DFT results

Calculations on GeS [R3m] (-2% biaxial strain in the (0001) plane) with GW (G0W0 from LDA) (remark: doubtful: the gap is so narrow that the bands may be crossed or inverted) yield a calculated E$_{g}$^dir of 0.407 eV. Measurements on unstrained GeS (Pnma) find a smallest direct gap of 1.6 eV (single crystal, room-temperature absorption).